Ca5CdO6 in Cm, +1.5% [100] uniaxial strain, lateral dimensions fixed by PBEsol → average nearest-neighbor distance 2.270 Å, shortest Ca–neighbor distance in the first coordination shell 2.265 Å, longest Ca–neighbour distance in the first coordination sphere 2.423 Å
Hf3VCN3 in Amm2, +4.5% shear deformation between [010] and [001] by LAK → near-Fermi-level density of states (DOS, window half-width ≈ 0.2 eV) 0.278 states/eV per atom, spin polarization near the Fermi level 19.40 %, highest spin magnetic moment among all atomic sites 1.920 μ_B
lithium hydroxide (LiOH) in P4/nmm, -1% equibiaxial strain in (001) by r2SCAN+D3(BJ) → cell parameter a 3.441 Å, lattice parameter c 4.111 Å, crystallographic density Dx 1.634 g/cm^3, average nearest-neighbor distance 1.283 Å, shortest Li–neighbor distance in the first coordination shell 1.924 Å, longest Li–neighbour distance in the first coordination sphere 1.924 Å [expt.: unstrained LiOH (P4/nmm): density = 1.46 g/cm³ (293 K); unstrained LiOH (tetragonal, P4/nmm): a = 3.56, c = 4.34 Å]
ordered GeS0.25Se0.75 in Pm, -2.4% equibiaxial strain in (001) by LDA (remark: doubtful: the gap is so narrow that the bands may be inverted) → harmonic mean of the directional hole effective masses 0.293 m0
BaSrTi2O6 in P4/mmm by PBEsol → CBM effective mass 0.54 m0
Cd3ZnSe4 in P3m1 by PBE0@PBE → calculated bandgap 2.27 eV
ordered NiGe0.5Si0.5 in Cm by r²SCAN (remark: doubtful: it includes the strain energy of another functional's geometry) → formation energy from the elements -0.35 eV per atom
Hf3Se4Te2 in P3m1 by LDA → cell volume per atom 24.7 A^3/atom
nickel (Ni) by r²SCAN → cell volume per atom 10.5 A^3/atom [expt.: volume = 10.94 Å³/atom (diffraction)]
BaSrZr2O6 in Cmmm by PBEsol → calculated direct band gap 3.327 eV
hcp Re in P63/mmc, at 15 GPa by r²SCAN → cell parameter a 2.724 Å, lattice parameter c 4.417 Å, crystallographic density Dx 21.78 g/cm^3, average nearest-neighbor distance 2.711 Å, shortest Re–neighbor distance in the first coordination shell 2.711 Å, longest Re–neighbour distance in the first coordination sphere 2.724 Å [expt.: Re (hcp, P63/mmc) at ambient pressure: a = 2.761, c = 4.457 Å (300 K), density = 21.1 g/cm³]
Cs2AuMnCl6 in P-3m1 by PBE → magnetic moment 0.40 μB per atom
niobium iron antimonide half-Heusler, +4.5% [001] uniaxial strain, lateral dimensions fixed by PET-OMat-S (machine-learned potential) → E(ε) − E(0) 30.32 meV/atom, axial stress under uniaxial loading (tensile positive) 12.04 GPa
MoNiSi in F-43m by PBEsol → magnetic moment 0.45 μB per atom
LiReO4 in Fd-3m by PBE → transverse wave speed cT in a polycrystalline solid 1.451 km s⁻¹, Debye characteristic temperature from elastic data 200.4 K
KCuH3 in I4/mcm, +1.2% uniaxial strain along [110] by PBEsol → cell parameter a 5.650 Å, lattice parameter c 6.962 Å, crystallographic density Dx 3.159 g/cm^3, shortest K–neighbor distance in the first coordination shell 2.667 Å, longest K–neighbour distance in the first coordination sphere 2.825 Å, average transverse strain -0.677 %
1T-palladium diselenide by rVV10 → crystallographic density Dx 6.950 g/cm^3, average nearest-neighbor distance 2.579 Å, cell parameter a 3.832 Å, lattice parameter c 4.966 Å, smallest separation between any palladium atom and another atom 2.579 Å [expt.: PdSe2 (distorted pyrite-type orthorhombic, Pbca): density = 6.77 g/cm³]
PVTe4 in Cmmm, at 0.5 GPa by PBE → cell volume per atom 27.9 A^3/atom
NaLiTa2O6 in R3 by MACE-MPA-0 (machine-learned potential) (remark: without LO-TO splitting) → top zone-centre optical mode 917 1/cm
Fe2Co4GePb in P4/mmm by PBEsol → magnetic moment 1.21 μB per atom
TiVO4 in Imm2 by PET-OMat-S (machine-learned potential) → E − E(C2/c) 5.15 meV/atom
MnFeNi6 in P4/mmm, +0.5% equibiaxial strain in (001) by PBEsol → cell volume per atom 10.8 A^3/atom
NbSi6C7 in R3m, biaxially strained by +2% in the (0001) plane, cell otherwise fixed by r²SCAN → near-Fermi-level density of states (DOS, window half-width ≈ 0.4 eV) 0.155 states/eV per atom, E(ε) − E(0) 15.01 meV/atom, average in-plane stress (σxx + σyy)/2 (tensile > 0) 10.50 GPa
Cd2Zn2S3Se in P3m1, +0.5% uniaxial strain along [0001] by PBE+D4 → cell volume per atom 23.2 A^3/atom